First-principles data

r²SCAN+rVV10 predicts that C4H4CoN2O6V2 [C2/c] has a bulk over shear modulus of 1.91, a longitudinal sound speed of 5.77 km/s, a transverse sound speed of 3.21 km/s, a mean sound speed of 3.57 km/s, a Debye temperature of 483 K and a minimum lattice thermal conductivity of 1.4 W/(m K).

r²SCAN+rVV10 predicts that MnGaSn2S5 [Cmc2_1] (remark: metallic, and in good metals electrons carry most of the heat) has a bulk over shear modulus of 1.57, a longitudinal sound speed of 3.38 km/s, a transverse sound speed of 1.99 km/s, a mean sound speed of 2.20 km/s, a Debye temperature of 235 K and a minimum lattice thermal conductivity of 0.53 W/(m K).

r2SCAN gives Cu2(SO4)3 [R-3] a bulk over shear modulus of 1.54, a longitudinal sound speed of 5.66 km/s, a transverse sound speed of 3.34 km/s, a mean sound speed of 3.70 km/s, a Debye temperature of 479 K and a minimum lattice thermal conductivity of 1.3 W/(m K).

r2SCAN predicts that BaMn2Sn2 [I4/mmm] (remark: metallic, and in good metals electrons carry most of the heat) has a bulk over shear modulus of 1.59, a longitudinal sound speed of 3.84 km/s, a transverse sound speed of 2.25 km/s, a mean sound speed of 2.49 km/s, a Debye temperature of 249 K and a minimum lattice thermal conductivity of 0.52 W/(m K).

r2SCAN gives NiCrTiS4 [Imma] (remark: metallic, and in good metals electrons carry most of the heat) a bulk over shear modulus of 1.98, a longitudinal sound speed of 6.08 km/s, a transverse sound speed of 3.34 km/s, a mean sound speed of 3.72 km/s, a Debye temperature of 430 K and a minimum lattice thermal conductivity of 1.1 W/(m K).

r2SCAN gives LiTiO(PO4) [P-1] a bulk over shear modulus of 1.73, a longitudinal sound speed of 7.10 km/s, a transverse sound speed of 4.06 km/s, a mean sound speed of 4.51 km/s, a Debye temperature of 607 K and a minimum lattice thermal conductivity of 1.7 W/(m K).

r2SCAN predicts that Ca2Pt7AlAs3 [I-4m2] (remark: metallic, and in good metals electrons carry most of the heat) has a bulk over shear modulus of 3.26, a longitudinal sound speed of 4.12 km/s, a transverse sound speed of 1.92 km/s, a mean sound speed of 2.17 km/s, a Debye temperature of 246 K and a minimum lattice thermal conductivity of 0.65 W/(m K).

r2SCAN predicts that BaAgAu2Si [P4/mmm] (remark: metallic, and in good metals electrons carry most of the heat) has a bulk over shear modulus of 5.62, a longitudinal sound speed of 2.99 km/s, a transverse sound speed of 1.14 km/s, a mean sound speed of 1.29 km/s, a Debye temperature of 132 K and a minimum lattice thermal conductivity of 0.35 W/(m K).

r2SCAN gives Ca3HfPd4 [P4/mmm] (remark: metallic, and in good metals electrons carry most of the heat) a bulk over shear modulus of 2.52, a longitudinal sound speed of 3.97 km/s, a transverse sound speed of 2.02 km/s, a mean sound speed of 2.26 km/s, a Debye temperature of 245 K and a minimum lattice thermal conductivity of 0.59 W/(m K).

r2SCAN predicts that SrCa2(PO4)2 [R-3m] has a bulk over shear modulus of 2.33, a longitudinal sound speed of 6.57 km/s, a transverse sound speed of 3.43 km/s, a mean sound speed of 3.84 km/s, a Debye temperature of 503 K and a minimum lattice thermal conductivity of 1.4 W/(m K).

r2SCAN predicts that LaRh3Pt2 [P6/mmm] (remark: metallic, and in good metals electrons carry most of the heat) has a bulk over shear modulus of 2.33, a longitudinal sound speed of 4.79 km/s, a transverse sound speed of 2.50 km/s, a mean sound speed of 2.80 km/s, a Debye temperature of 319 K and a minimum lattice thermal conductivity of 0.80 W/(m K).

r²SCAN+rVV10 gives HfZr3Se8 [R-3m] a bulk over shear modulus of 1.92, a longitudinal sound speed of 3.12 km/s, a transverse sound speed of 1.73 km/s, a mean sound speed of 1.93 km/s, a Debye temperature of 193 K and a minimum lattice thermal conductivity of 0.42 W/(m K).

r2SCAN gives Ti6GaAl [P-6m2] (remark: metallic, and in good metals electrons carry most of the heat) a bulk over shear modulus of 1.90, a longitudinal sound speed of 6.40 km/s, a transverse sound speed of 3.56 km/s, a mean sound speed of 3.96 km/s, a Debye temperature of 465 K and a minimum lattice thermal conductivity of 1.2 W/(m K). In experiments on Ti3Al0.5Ga0.5 (alloy, P63/mmc), the Debye temperature is 465 K (calorimetric, specific heat).

r2SCAN predicts that SrCaF4 [R-3m] has a bulk over shear modulus of 2.16, a longitudinal sound speed of 5.87 km/s, a transverse sound speed of 3.14 km/s, a mean sound speed of 3.51 km/s, a Debye temperature of 425 K and a minimum lattice thermal conductivity of 1.1 W/(m K). When Ca0.5Sr0.5F2 (alloy, Fm-3m) is measured, the Debye temperature is 346 K (diffraction, X-ray Debye-Waller factor).

r2SCAN gives LaP5 [P21/m] a bulk over shear modulus of 1.79, a longitudinal sound speed of 4.81 km/s, a transverse sound speed of 2.72 km/s, a mean sound speed of 3.03 km/s, a Debye temperature of 321 K and a minimum lattice thermal conductivity of 0.72 W/(m K).

r2SCAN gives Pd2Pt2P [Ccc2] (remark: metallic, and in good metals electrons carry most of the heat) a bulk over shear modulus of 5.55, a longitudinal sound speed of 4.11 km/s, a transverse sound speed of 1.57 km/s, a mean sound speed of 1.78 km/s, a Debye temperature of 216 K and a minimum lattice thermal conductivity of 0.67 W/(m K).

r2SCAN predicts that Sr2Mo2N5 [Pmm2] (remark: metallic, and in good metals electrons carry most of the heat) has a bulk over shear modulus of 2.11, a longitudinal sound speed of 5.47 km/s, a transverse sound speed of 2.95 km/s, a mean sound speed of 3.29 km/s, a Debye temperature of 394 K and a minimum lattice thermal conductivity of 1.0 W/(m K).

r2SCAN gives Zr3NiRhAuZn3 [P-6] (remark: metallic, and in good metals electrons carry most of the heat) a bulk over shear modulus of 2.78, a longitudinal sound speed of 4.82 km/s, a transverse sound speed of 2.38 km/s, a mean sound speed of 2.67 km/s, a Debye temperature of 310 K and a minimum lattice thermal conductivity of 0.81 W/(m K).

r2SCAN gives Ca2Pt2In3Ga [Cm] (remark: metallic, and in good metals electrons carry most of the heat) a bulk over shear modulus of 2.23, a longitudinal sound speed of 3.76 km/s, a transverse sound speed of 1.99 km/s, a mean sound speed of 2.23 km/s, a Debye temperature of 237 K and a minimum lattice thermal conductivity of 0.55 W/(m K).

r²SCAN+rVV10 predicts that Ga3AsTe3 [Pmn2_1] has a bulk over shear modulus of 1.59, a longitudinal sound speed of 3.67 km/s, a transverse sound speed of 2.15 km/s, a mean sound speed of 2.38 km/s, a Debye temperature of 232 K and a minimum lattice thermal conductivity of 0.48 W/(m K).

r²SCAN+U gives Li2MnF5 [C2/c] a bulk over shear modulus of 2.08, a longitudinal sound speed of 5.38 km/s, a transverse sound speed of 2.91 km/s, a mean sound speed of 3.25 km/s, a Debye temperature of 442 K and a minimum lattice thermal conductivity of 1.3 W/(m K).

r2SCAN predicts that quadruple perovskite strontium copper titanate has a bulk over shear modulus of 1.82, a longitudinal sound speed of 8.53 km/s, a transverse sound speed of 4.80 km/s, a mean sound speed of 5.34 km/s, a Debye temperature of 733 K and a minimum lattice thermal conductivity of 2.1 W/(m K).

r2SCAN gives ZrPtIn [P-62c] (remark: metallic, and in good metals electrons carry most of the heat) a bulk over shear modulus of 2.13, a longitudinal sound speed of 4.66 km/s, a transverse sound speed of 2.51 km/s, a mean sound speed of 2.80 km/s, a Debye temperature of 310 K and a minimum lattice thermal conductivity of 0.74 W/(m K).

r2SCAN predicts that Mg3Pd2Cu [Cmmm] (remark: metallic, and in good metals electrons carry most of the heat) has a bulk over shear modulus of 2.94, a longitudinal sound speed of 4.68 km/s, a transverse sound speed of 2.26 km/s, a mean sound speed of 2.54 km/s, a Debye temperature of 303 K and a minimum lattice thermal conductivity of 0.82 W/(m K).

r2SCAN gives Hf3NbC2As2 [P3m1] (remark: metallic, and in good metals electrons carry most of the heat) a bulk over shear modulus of 1.59, a longitudinal sound speed of 5.68 km/s, a transverse sound speed of 3.32 km/s, a mean sound speed of 3.68 km/s, a Debye temperature of 441 K and a minimum lattice thermal conductivity of 1.1 W/(m K).

r²SCAN+rVV10 gives C7H6CuMo2N4O7 [P-1] a bulk over shear modulus of 1.78, a longitudinal sound speed of 4.48 km/s, a transverse sound speed of 2.54 km/s, a mean sound speed of 2.82 km/s, a Debye temperature of 389 K and a minimum lattice thermal conductivity of 1.1 W/(m K).

r²SCAN+rVV10 gives IrWSe4 [Cm] a bulk over shear modulus of 1.86, a longitudinal sound speed of 3.01 km/s, a transverse sound speed of 1.68 km/s, a mean sound speed of 1.87 km/s, a Debye temperature of 200 K and a minimum lattice thermal conductivity of 0.46 W/(m K).

r2SCAN predicts that Ca3In4Sn [Cmcm] (remark: metallic, and in good metals electrons carry most of the heat) has a bulk over shear modulus of 1.94, a longitudinal sound speed of 3.73 km/s, a transverse sound speed of 2.06 km/s, a mean sound speed of 2.30 km/s, a Debye temperature of 225 K and a minimum lattice thermal conductivity of 0.47 W/(m K).

r2SCAN predicts that CdZn2O3 [Cc] has a bulk over shear modulus of 4.41, a longitudinal sound speed of 5.31 km/s, a transverse sound speed of 2.22 km/s, a mean sound speed of 2.51 km/s, a Debye temperature of 317 K and a minimum lattice thermal conductivity of 0.98 W/(m K).

r2SCAN gives SrRhCu2 [R-3m] (remark: metallic, and in good metals electrons carry most of the heat) a bulk over shear modulus of 2.58, a longitudinal sound speed of 4.14 km/s, a transverse sound speed of 2.09 km/s, a mean sound speed of 2.34 km/s, a Debye temperature of 257 K and a minimum lattice thermal conductivity of 0.63 W/(m K).

r²SCAN+rVV10 gives RbSO2Br [Pmmn] a bulk over shear modulus of 2.82, a longitudinal sound speed of 2.67 km/s, a transverse sound speed of 1.31 km/s, a mean sound speed of 1.47 km/s, a Debye temperature of 153 K and a minimum lattice thermal conductivity of 0.36 W/(m K).

r2SCAN gives Ba2Mn3As2O2 [I4/mmm] (remark: metallic, and in good metals electrons carry most of the heat) a bulk over shear modulus of 1.43, a longitudinal sound speed of 4.59 km/s, a transverse sound speed of 2.76 km/s, a mean sound speed of 3.05 km/s, a Debye temperature of 337 K and a minimum lattice thermal conductivity of 0.77 W/(m K).